Calculated properties

Cd1 Pb3 Se4 (space group P4/mmm, no. 123) (+2% biaxial strain in (100), no Poisson relaxation) was studied in DFT-HSE06, where its calculated band gap equals 0.58 eV. Within r2SCAN50, In2 N4 Sc1 Y1 (space group Pmm2, no. 25) is found to have a calculated band gap of 4.52 eV. Within PBEsol+SOC, B2 RuAl (space group Pm-3m) (-0.8% biaxial strain in the (110) plane) is found to have a calculated band gap of 0.00 eV. In the lab, unstrained RuAl (Pm-3m) shows a band gap of 0 eV (metallic, no gap). H6 Ra1 Sn1 (space group R-3, no. 148) was studied in DFT-PBEsol (remark: without LO-TO splitting), where its top optical phonon equals 1559 cm⁻¹. Within r2SCAN+rVV10, Cu1 Ga2 Li1 S2 Se2 (space group C2, no. 5) is found to have a hole mass (harmonic mean over directions) of 0.739 m_e. H2 K1 O6 Rb1 S2 (space group P1, no. 1) (-1.5% axial strain in the [001] direction) was studied in DFT-r2SCAN, where its mean electron mass equals 1.44 electron masses. Within GW (G0W0@r2SCAN), Bi1 S2 (space group C2/m, no. 12) is found to have a calculated smallest direct gap of 1.807 eV. Within optB88-vdW, Ga2 Ni2 Sc1 Sr1 (space group P-3m1, no. 164) (fixed SrScPt2Ga2 cell) (remark: doubtful: a control may not isolate what it is meant to, or may not be quite as described) is found to have a density of states within about 0.2 eV of the Fermi level of 0.742 states/eV per atom. Ge1 Hf2 (space group I4/mcm, no. 140) (+1.6% equibiaxial strain in (110)) was studied in DFT-HSE06, where its energy relative to the unstrained cell equals 8.287 meV/atom and its mean in-plane stress, positive in tension equals 4.082 GPa. Ba1 Pb2 (space group P6/mmm, no. 191) was studied in SCAN, where its density of states within about 0.2 eV of the Fermi level equals 0.558 states/eV per atom and its mean Fermi velocity equals 6.221 10⁵ m/s. Within DFT (LDA), WMoGeSi3 (space group P4mm) is found to have a density of states within about 0.2 eV of the Fermi level of 0.117 states/eV per atom. CaRh3Si2 (space group P6/mmm) was studied in DFT (LDA), where its energy of formation equals -0.95 eV per atom.